| crystal | symmetry | functional | isotropic shear modulus [GPa] | E (polycrystalline average) [GPa] | ν (polycrystalline) | elastic modulus C11 [GPa] | elastic modulus C12 [GPa] | elastic modulus C13 [GPa] | experiment |
|---|---|---|---|---|---|---|---|---|---|
| B2 AgMg | - | PBEsol | 31.7 | 83.0 | 0.311 | 90.6 | 64.3 | 64.3 | C11 83.8 GPa (beta', single crystal, 300 K), C12 57.65 GPa (beta', single crystal, 200 K) |
| Si2Zr | Cmcm | PBEsol | 103 | 246 | 0.198 | 252 | 83.5 | 98.0 | Young's modulus 234.8 GPa (ceramic, 293 K, hot pressed, grain size 20-30 um), Poisson's ratio 0.22 |
| bixbyite In2O3 | Ia-3 | AM05 | 60.5 | 161 | 0.328 | 237 | 115 | 115 | In2O3 (phase not stated): Young's modulus 160.03 GPa (film, 298 K, crystallised by plasma bombardment at -800 V bias, on glass, 30 nm indentation depth, nanoindentation) |
| B1 LaS | - | MS2 | 41.5 | 107 | 0.293 | 210 | 24.8 | 24.8 | - |
| α-As | - | vdW-DF-cx | 38.8 | 94.0 | 0.212 | 144 | 42.7 | 30.5 | Young's modulus 75.8 GPa, C11 130 GPa (trigonal, single crystal, 298 K), C12 19.7 GPa (α-As), C13 62.3 GPa (295 K, quoted from Pace et al.) |
| wolframite-type MgO4W | - | B3LYP | 59.9 | 157 | 0.312 | 224 | 88.1 | 94.5 | - |
| C16 NiZr2 | - | PBE | 19.7 | 56.1 | 0.422 | 160 | 125 | 88.2 | C11 159 GPa (CuAl2 (C16) type), C12 128.2 GPa (single crystal, 293 K), C13 85.7 GPa (single crystal, 293 K); NiZr2 (I4/mcm): Young's modulus 76.82 GPa (polycrystal, film, nanoindentation) |
| B2CLuNi2 | I4/mmm | optB86b-vdW | 75.8 | 202 | 0.329 | 284 | 169 | 138 | C11 293.9 GPa (77 K, ultrasonic phase method), C12 163.4 GPa (77 K, ultrasonic phase method) |
| BrNaO3 | P2_13 | r²SCAN0 | 19.8 | 49.8 | 0.255 | 64.4 | 18.6 | 18.6 | shear modulus 16.68 GPa (cubic, single crystal, 298 K, Hill average of single-crystal constants, adiabatic, ultrasonic pulse), Poisson's ratio 0.265 (cubic, single crystal, 298 K, Hill average of single-crystal constants, adiabatic, ultrasonic pulse), C11 55.6 GPa (single crystal), C12 16.28 GPa (single crystal) |
| perovskite NaO3Os | - | BEEF-vdW | 90.3 | 227 | 0.255 | 270 | 72.2 | 133 | - |
| rock-salt RbI | Fm-3m | BEEF-vdW | 5.23 | 13.3 | 0.273 | 23.8 | 2.8 | 2.8 | shear modulus 5.03 GPa (NaCl structure, polycrystal, 298 K, Voigt-Reuss-Hill average of single-crystal constants, from single-crystal elastic constants), Young's modulus 13 GPa (polycrystal, 298 K), Poisson's ratio 0.303 (rock salt, 298 K, Hill average of measured single-crystal constants, ultrasonic pulse), C11 25.4 GPa (rock-salt), C12 3.6 GPa |
| alpha-quartz-type AsGaO4 | P3_121 | HSE06+D3 | 23.9 | 59.4 | 0.242 | 56.7 | 22.1 | 24.5 | C11 59.3 GPa (by Brillouin spectroscopy, on a single crystal), C12 21.1 GPa (single crystal, Brillouin spectroscopy) |
| Be4H2O9Si2 | Cmc2_1 | LDA | 77.7 | 171 | 0.0991 | 211 | 4.1 | 22.7 | - |
| FeSi-type CoSi | - | rev-vdW-DF2 | 117 | 298 | 0.276 | 370 | 148 | 148 | C11 345.3 GPa (single crystal, 300 K), C12 131.3 GPa (single crystal, 300 K) |
| Fe5O12Y3 garnet | - | HSE06+D3 | 80.6 | 209 | 0.298 | 282 | 118 | 118 | shear modulus 78 GPa, Young's modulus 200.6 GPa (garnet, 298 K, Hill average of single-crystal stiffnesses), Poisson's ratio 0.294 (garnet, 293 K, Hill average of single-crystal elastic constants, ultrasonic pulse), C11 268.5 GPa (garnet), C12 107.7 GPa (garnet, single crystal, 300 K) |
| NaCl-type BaSe | - | LAK | 23.1 | 57.9 | 0.254 | 87.4 | 15.1 | 15.1 | - |
| rutile GeO2 | P4_2/mnm | PBE0 | 151 | 379 | 0.253 | 333 | 182 | 185 | shear modulus 150 GPa (tetragonal), Young's modulus 378 GPa (tetragonal), Poisson's ratio 0.26 (tetragonal, isotropic average), C11 337.2 GPa (rutile structure, 298 K), C12 188.2 GPa (rutile structure, 298 K), C13 187.4 GPa (rutile structure, 298 K) |
| akimotoite (MgO3Si) | - | vdW-DF3-opt2 | 125 | 310 | 0.240 | 433 | 143 | 77.4 | shear modulus 132 GPa (ilmenite structure, 298 K, isotropic average), Poisson's ratio 0.24 (akimotoite), C11 472 GPa (ilmenite, single crystal), C12 168 GPa (ilmenite, single crystal), C13 78 GPa (single crystal, Brillouin spectroscopy at room conditions); MgO3Si (phase not stated): Young's modulus 90 GPa (ceramic) |
| rock-salt EuTe | Fm-3m | AM05 | 25.7 | 62.5 | 0.218 | 103 | 3.7 | 3.7 | C11 93.6 GPa (77.6 K), C12 6.7 GPa (77.6 K) |
| chalcopyrite As2CdGe | - | RPBE | 26.0 | 65.8 | 0.267 | 73.0 | 34.2 | 36.0 | shear modulus 29.5 GPa, Young's modulus 74 GPa, Poisson's ratio 0.32, C11 98 GPa (single crystal), C12 60.5 GPa (single crystal), C13 59.6 GPa (single crystal) |
| zircon-type LuO4P | - | PBE+D3 | 70.2 | 182 | 0.300 | 286 | 30.3 | 102 | shear modulus 73.3 GPa (Hill average of elastic constants measured by Brillouin scattering), Young's modulus 192.1 GPa (Hill average of elastic constants measured by Brillouin scattering), Poisson's ratio 0.31 (Hill average of elastic constants measured by Brillouin scattering), C11 320 GPa (Brillouin scattering), C12 36 GPa (Brillouin scattering), C13 115 GPa (Brillouin scattering) |
| B12Zr | Fm-3m | BEEF-vdW | 207 | 480 | 0.157 | 436 | 132 | 132 | C11 443 GPa (low-temperature measurement), C12 129 GPa (low-temperature measurement) |
| face-centered cubic Ir | - | BEEF-vdW | 212 | 522 | 0.232 | 550 | 213 | 213 | shear modulus 220 GPa (298 K), Young's modulus 530 GPa, Poisson's ratio 0.26, C11 580 GPa (single crystal, 300 K), C12 242 GPa (fcc, 298 K) |
| C15 Mo2Zr | Fd-3m | revPBE+D3 | 64.2 | 174 | 0.358 | 278 | 168 | 168 | shear modulus 66.1 GPa (C15 Laves, polycrystal, corrected for porosity, sample contains 5% Mo, pulse-echo ultrasound) |